In₁₀PN in #10 was studied in r²SCAN (remark: doubtful: the cells may differ in a second way, such as a distortion that only some of them made, so their differences needn't come from the stated change; without LO-TO splitting), where its top optical phonon equals 356 cm⁻¹. In experiments on LiI (Fm-3m), the highest zone-centre phonon is 144 cm⁻¹ (film, far-infrared transmission). LiI (lithium iodide) in #164 (+0.5% uniaxial strain along [1-100]) was studied in HSE06+D3 (remark: without LO-TO splitting), where its top optical phonon equals 289 cm⁻¹. Experiment gives unstrained Sr2VO4 (tetragonal K2NiF4-type, I4/mmm) a highest zone-centre phonon of 612 cm⁻¹ (ceramic, 13 K, infrared reflectivity). alpha-Sr2VO4 in I4/mmm (+2% biaxial strain in the (001) plane) was studied in r²SCAN (remark: without LO-TO splitting), where its top optical phonon equals 546 cm⁻¹. Within GFN1-xTB (tight binding), SnSi3 in P-6m2 (remark: without LO-TO splitting) is found to have a top optical phonon of 496 cm⁻¹. KIrS₂ in #164 was studied in PBEsol (remark: without LO-TO splitting), where its top optical phonon equals 344 cm⁻¹. In experiments on unstrained CaO (Fm-3m), the highest zone-centre phonon is 311 cm⁻¹. Within PBEsol, CaO (burnt lime) (+1.5% shear strain between [110] and [001]) (remark: without LO-TO splitting) is found to have a top optical phonon of 275 cm⁻¹. ordered AlP₀.₆As₀.₄ in #44 was studied in PBEsol (remark: without LO-TO splitting), where its top optical phonon equals 436 cm⁻¹. Within r²SCAN, Cs2LaBiTe4 in P2/m (remark: without LO-TO splitting) is found to have a top optical phonon of 137 cm⁻¹. Within r²SCAN, Pt₃Au₂ in #166 (remark: without LO-TO splitting) is found to have a top optical phonon of 166 cm⁻¹. Within r2SCAN+D3(BJ), Zn₄SeS₃Br₄ in #1 (remark: without LO-TO splitting) is found to have a top optical phonon of 467 cm⁻¹. Within PBEsol, Y2C electride in R-3m (+1.6% biaxial strain in the (0001) plane, other dimensions held) (remark: without LO-TO splitting) is found to have a top optical phonon of 375 cm⁻¹. Ca₃W₂As₆ in #139 was studied in PBEsol (remark: without LO-TO splitting), where its top optical phonon equals 314 cm⁻¹. TiGaSi in #63 (+1.6% uniaxial strain along [010]) was studied in r²SCAN (remark: without LO-TO splitting), where its top optical phonon equals 405 cm⁻¹. Within r²SCAN, NaBiOTe in #129 (remark: without LO-TO splitting) is found to have a top optical phonon of 398 cm⁻¹. K₂CdSiTe₄ in #121 was studied in PET-OMAD-S (machine-learned potential) (remark: without LO-TO splitting), where its top optical phonon equals 334 cm⁻¹. Within PBEsol, TiNiCuAl in #216 (at 8 GPa) (remark: without LO-TO splitting) is found to have a top optical phonon of 337 cm⁻¹.